According to r2SCAN+rVV10, Ca<sub>2</sub>VN<sub>3</sub> (#15) has an average volume per atom of 14 Å3/atom. In the lab, Ca2VN3 (C2/c) shows a volume of 14.09 Å³/atom (293 K, diffraction).
According to r2SCAN, from the Fermi surface, Y2B3 (Cmcm) has a mean plasma frequency of 3.38 eV.
At the Ziman's formula (on r2SCAN's electron-phonon coupling, with PBEsol's spin-orbit correction) level, NaZr<sub>3</sub>Te<sub>6</sub> (#164) shows a (1/ρ)(dρ/dT) of the phonon-limited resistivity at 300 K in r2SCAN with any SOC correction of 0.342 % per K.
According to r2SCAN+rVV10, Ca<sub>5</sub>Ga<sub>2</sub>As<sub>6</sub> (#55) has a shear modulus G of 39 GPa and an elastic modulus of 95 GPa.
At the HSE06 level, CaCuF<sub>4</sub> (#140) (remark: with a line 98% as strong at 451 cm⁻¹) shows a wavenumber of the most intense infrared band calculated with HSE06 of 310 cm-1.
According to r2SCAN+rVV10, ordered W<sub>0.75</sub>Mo<sub>0.25</sub>Se<sub>2</sub>(10-16) surface (#187) (remark: may be polar) has a γ<sub>surf</sub> of 1.2 J/m².
At the r2SCAN level, CaPd<sub>2</sub>Si (#62) shows a compression modulus of 109 GPa.
According to r2SCAN, NbW7 (P4/mmm) has a crystal density of 17.80 g/cm³, an E<sub>hull</sub> (compound itself excluded from the hull) of 1 meV/atom, a cohesive energy (E<sub>coh</sub>) of 7.82 eV/atom and a total density of states (TDOS) at E<sub>F</sub> of 0.32 per eV per atom.
At the HSE06 level, CaMgO<sub>2</sub> (calcium magnesium oxide) (#115) shows a net magnetization of 0.0 μ_B/atom.
At the r2SCAN level, α-samarium metaborate (gap: HSE06, wavelength: 589, thickness: 500) (remark: 4f levels left out) shows a calculated Kane energy parameter of the lowest vertical band-to-band transition of 0.11 eV.
At the r2SCAN+U level, MnSn<sub>2</sub>O<sub>6</sub> (#60) shows a net magnetization of 0.0 μ_B/atom.
At the r2SCAN, Reuss's bound at 300 K level, Cu2AlBS4 (I-4) shows a bulk modulus (Reuss bound) at 300 K calculated with r²SCAN of 98.5 GPa.
According to r2SCANh, Sr<sub>5</sub>Nb<sub>4</sub>O<sub>15</sub> (#165) has an average volume per atom of 13 Å3/atom. Measurements on it find a volume of 13.30 Å³/atom (293 K, diffraction).
At the r2SCAN, with independent particles level, Mn<sub>5</sub>ZnGa<sub>4</sub> (#2) (gap: HSE06, wavelength: 193, period: 100, width: 30, height: 150) shows a film refractive index at 193 nm of 1.62 and a film extinction coefficient at 193 nm of 2.52.
At the r2SCAN level, LaMnFeGe<sub>2</sub> (#119) shows a crystal density of 6.93 g/cm³, an E<sub>hull</sub> (compound itself excluded from the hull) of 37 meV/atom, a cohesive energy (E<sub>coh</sub>) of 4.45 eV/atom and a total density of states (TDOS) at E<sub>F</sub> of 0.20 per eV per atom.
According to strained cells' levels (r2SCAN, without spin-orbit coupling), LaZnPO (P4/nmm) has a valence-band deformation potential of 3.2 eV.
According to r2SCAN, Sc<sub>3</sub>Fe<sub>2</sub>Si<sub>3</sub> (#63) has a formation enthalpy of -0.7 eV/atom.
According to r2SCAN, Rb<sub>2</sub>WO<sub>4</sub> (rubidium tungstate) (#12) has a crystal density of 4.86 g/cm³, an E<sub>hull</sub> (compound itself excluded from the hull) of -122 meV/atom and a cohesive energy (E<sub>coh</sub>) of 5.34 eV/atom.
According to HSE06, ZrAuIn (#216) has a calculated direct gap E<sub>g</sub>^dir of 0.89 eV.
At the r2SCAN+U level, CaMg<sub>4</sub>O<sub>2</sub>(AsO<sub>4</sub>)<sub>2</sub> (#2) (non-spin-polarized) shows a shear modulus G of 34.8 GPa and an elastic modulus of 87.9 GPa.
At the HSE06 level, BiSiTe<sub>3</sub> (#162) shows a calculated E<sub>g</sub> of 1.2 eV. Experiment gives BiSiTe3 (R-3) a band gap of 0.25 eV (infrared absorption edge).
According to HSE06, ZnBeSi2N4 (Pc) has a calculated direct gap E<sub>g</sub>^dir of 6.15 eV, a crystal density of 4.17 g/cm³ and an E<sub>hull</sub> (compound itself excluded from the hull) of 34 meV/atom.
At the r2SCAN level, ScPtSi<sub>2</sub> (#62) shows an average volume per atom of 17 Å3/atom.
At the r2SCAN level, the (111) surface of As2S5 (Fdd2) (remark: may be polar) shows a γ<sub>surf</sub> of 0.2 J/m².